DFT results

Nb2CAs MAX phase
functional: OFR2
ΔEf: -0.76 eV atom⁻¹

TaMn2 in P63/mmc
functional: r²SCAN+rVV10, corrected for spin-orbit coupling
ΔEf: -0.12 eV atom⁻¹
experiment: formation enthalpy -43.51 kJ/mol (C14 Laves, MgZn2-type, high-temperature direct synthesis calorimetry)

α-ThSi2-type LaSi2 in I41/amd
functional: PBEsol
volume per atom: 21.0 Å³ per atom

C15 NbCo2 in Fd-3m
functional: PBE
spin magnetic moment μS on the niobium atom: 0.00 μ_B
spin magnetic moment μS on the cobalt atom: 0.00 μ_B

cubic perovskite barium iridium trioxide
functional: B3LYP
spin magnetic moment μS on the iridium atom: 0.43 μ_B

chalcopyrite lithium indium ditelluride
functional: revPBE
volume per atom: 35.4 Å³ per atom

Sc5Sn3 in P6_3/mcm
functional: B3LYP
magnetization M: 0.00 Bohr magnetons per atom

Heusler Pd2TiSn in Fm-3m
functional: rVV10
ΔEf: -0.54 eV atom⁻¹

YAu2 in I4/mmm
functional: PBEsol
volume per atom: 20.2 Å³ per atom

hambergite (Be2(BO3)(OH))
functional: PBE0
ε_inf: 2.48

α-lithium metaborate
functional: HSE06+D3
unit-cell edge length a: 5.805 Å
lattice parameter b: 4.331 Å
c-axis lattice parameter: 6.292 Å
crystallographic angle β: 116.16 deg
experiment: a = 5.853, b = 4.346 Å (monoclinic, infinite BO2 chains, single crystal, P2_1/c setting, single-crystal XRD, on the paper's own axes)

gamma-silver monoiodide
functional: r²SCAN0
static k value: 6.0
experiment: static permittivity 10 (sphalerite)

NaInTe2 in I4/mcm, on the r2SCAN+rVV10 structure
functional: HSE06 with spin-orbit coupling
theoretical energy band gap: 1.23 eV

Bi4GeTe7 in P-3m1
functional: B3LYP
remark: it relaxed far from the starting structure
ΔEf: -0.18 eV atom⁻¹
experiment: formation enthalpy -231.7 kJ/mol (powder, 298 K, EMF of concentration cells)

spinel ZnFe2O4 in Fd-3m
functional: BEEF-vdW
bulk modulus: 149 GPa
experiment: bulk modulus 174.8 GPa (franklinite, adiabatic, ultrasonic)

Ba3Dy2P4S16 in Pbcn
functional: LAK
volume per atom: 25.9 Å³ per atom
experiment: volume 24.72 Å³/atom (293 K, diffraction)

wurtzite cadmium monosulfide in P6_3mc
functional: revPBE+D3
static k value: 9.1
experiment: static permittivity 8.9 (hexagonal, single crystal)

Bi2MoO6 in P21/c
functional: BLYP
remark: it relaxed far from the starting structure
volume per atom: 17.3 Å³ per atom
experiment: Bi2MoO6 (Pca21): volume 13.62 Å³/atom (diffraction)

Y3Fe5O12 in Ia-3d
functional: r²SCAN+D4
magnetization M: 0.25 Bohr magnetons per atom
experiment: saturation moment per atom 0.248 μB (garnet, spontaneous moment extrapolated to 0 K)

monoclinic lanthanum(III) phosphate
functional: r²SCAN+D4
static k value: 11.8
experiment: static permittivity 10.4 (polycrystal, microwave resonance)

anglesite (PbSO4) in Pnma
functional: revPBE
remark: of the electrons alone, at long wavelengths
refractive index: 1.83
linear birefringence: 0.0575
experiment: refractive index 1.88 (anglesite, at 589 nm, birefringent), size of the birefringence 0.017 (anglesite, single crystal, at 589 nm, natural gem crystal)

boron subphosphide in R-3m, on the r2SCAN structure
functional: G0W0 and the Wannier-Mott model, for the lowest exciton, which may be dark or indirect
remark: estimated for the indirect exciton, with the direct one at 3.57 eV, and with the binding by the Wannier–Mott model
theoretical optical bandgap (Eg^opt): 3.30 eV
experiment: band gap 3.35 eV

fluorite cadmium difluoride
functional: B3LYP
TO phonon frequency at Γ: 197 cm^-1
experiment: zone-centre TO phonon 202 cm⁻¹ (fluorite, single crystal, 295 K)

Na2ZnGe2Se6 in I4/mcm, on the r2SCAN+rVV10 structure
functional: QSGW
theoretical energy band gap: 3.33 eV
experiment: Na2ZnGe2Se6 (tetragonal): band gap 2.36 eV

tungsten tetrachloride oxide in I4
functional: r2SCAN
ΔEf: -1.38 eV atom⁻¹
experiment: formation enthalpy -671.1 kJ/mol, or -1.159 eV/atom (tetragonal, 298 K)

La3CuO2S3 in Pnma
functional: PBE+D3
unit-cell edge length a: 13.945 Å
lattice parameter b: 3.906 Å
c-axis lattice parameter: 12.420 Å
experiment: a = 14.032, b = 3.934, c = 12.521 Å (diffraction, on the paper's own axes)

tricesium arsenide in P6_3cm
functional: BEEF-vdW
volume per atom: 52.9 Å³ per atom
experiment: volume 46.77 Å³/atom (293 K, diffraction)

Ba2B10O17 in P-1
functional: r2SCAN
unit-cell edge length a: 6.732 Å
lattice parameter b: 9.926 Å
c-axis lattice parameter: 10.116 Å
α: 76.09 deg
crystallographic angle β: 82.74 deg
lattice angle γ: 72.88 deg

chalcopyrite CdSiAs2 in I-42d, on the r2SCAN structure
functional: DD-r²SCANH with spin-orbit coupling
theoretical energy band gap: 1.45 eV
experiment: band gap 1.6 eV (chalcopyrite, 298 K)

KBaB5O9 in P21/c
functional: LDA
theoretical minimum direct band gap: 5.11 eV

C16 Zr2Ni in I4/mcm
functional: BEEF-vdW
bulk modulus: 118 GPa
experiment: bulk modulus 119 GPa (CuAl2 (C16) type, extrapolated to 0 K)

platinous sulfide in P4_2/mmc
functional: r²SCAN+D3
ΔEf: -0.53 eV atom⁻¹
experiment: formation enthalpy -81.6 kJ/mol (cooperite)